Computed values

Calculations on Sc8ZrN6 (No. 148) with HSE06 yield an electronic density of states near the Fermi level (within about 0.4 eV) of 0.275 states/eV per atom.

Calculations on Ta3Nb5P8 (No. 1) with r2SCAN yield a unit-cell edge length a of 4.714 Å, a b lattice parameter of 6.185 Å and a c lattice constant of 9.427 Å.

Calculations on Ca2Pd6Ge3 (No. 189) with r2SCAN yield a unit-cell edge length a of 7.392 Å, a c lattice constant of 4.271 Å, a density ρ of 7.695 g/cm³, a mean distance to the closest neighbouring atom of 2.552 Å and a minimum nearest-neighbour distance of 2.447 Å.

With PBEsol, we obtain for La4RuIr (Cmmm) a cell volume per atom of 31.6 A^3/atom.

Calculations on a V_{Ag}^{0} center in LaScAgGa (No. 216) (32-atom host supercell, chemical potentials taken from the elemental phases) with r²SCAN+SOC yield a defect formation energy of 0.60 eV.

Calculations on a film, in (010) orientation, of MgCdS2 (around 13 Å in thickness) with HSE06 yield an ionisation energy of 5.83 eV.

Calculations on Mg3La3Ir2Au (P-62m) with PBEsol yield an electronic density of states near the Fermi level (within about 0.2 eV) of 0.695 states/eV per atom, a G_VRH of 29.02 GPa, a VRH-averaged elastic modulus E of 77.73 GPa, a C11 of 111.1 GPa, a C12 of 55.67 GPa and a C13 of 70.96 GPa.

With MACE-MPA-0 (machine-learned potential), we obtain for BaMn3As3 (No. 176) a formation energy of -0.53 eV per atom.

Calculations on Pd2In3Pb (No. 42) with MACE-MPA-0 (machine-learned potential) yield a formation energy of -0.34 eV per atom.

With optB88-vdW, we obtain for a neutral C interstitial in Hf6CN (P-31c) (32-atom cell) an electronic density of states near the Fermi level (within about 0.4 eV) of 0.746 states/eV per atom.

Calculations on Mg2GeO4 (magnesium orthogermanate) (No. 148) with SevenNet-l3i5 (machine-learned potential) yield a B0 of 98 GPa. In the lab, Mg2GeO4 (Pnma) shows a bulk modulus of 124.6 GPa (powder, synchrotron XRD in a diamond-anvil cell).

With r²SCAN+rVV10, we obtain for an Ir_{Nb} center in ilmenite lithium niobate (1 out of 8) a substitutional energy of 8.51 eV.

Calculations on CaIr2Sn2 (No. 67) with HSE06 yield an electronic density of states near the Fermi level (within about 0.4 eV) of 0.377 states/eV per atom.

With r2SCAN, we obtain for Ga5Al7 (No. 12) a minimum nearest-neighbour distance of 2.807 Å.

With r²SCAN+rVV10, we obtain for Ta2TiO6 (No. 136) an electronic density of states near the Fermi level (within about 0.4 eV) of 0.401 states/eV per atom, a spin polarization near EF of 42.28 % and a maximum atom-resolved spin moment of 0.934 Bohr magnetons.

Calculations on a neutral H vacancy in CaH2O2 (P-3m1) (70-atom cell) with r2SCAN yield an avg. 1NN radial relaxation around the defect (+ outward, − inward) of 0.036 Å and a largest displacement magnitude among host-lattice atoms of 0.196 Å.